At the DFT (PBE) level, Pb2SnO4 (space group P42/mbc) (at 4 GPa) shows a volume of 17.2 Å³ per atom.

In experiments on unstrained InN (P63mc), the volume is 15.39 Å³/atom (diffraction). According to GFN1-xTB (tight binding), rock salt indium(III) nitride (space group Fm-3m) (uniaxial [001] strain of +0.8%) has a volume of 14.4 Å³ per atom.

According to DFT (PBEsol), Ti2NbTa2C5 (space group R3m) (at 4.5 GPa) has a volume of 10.4 Å³ per atom.

According to MACE-MPA-0 (machine-learned potential), Ga2AsN (space group R3m) has a volume of 17.3 Å³ per atom.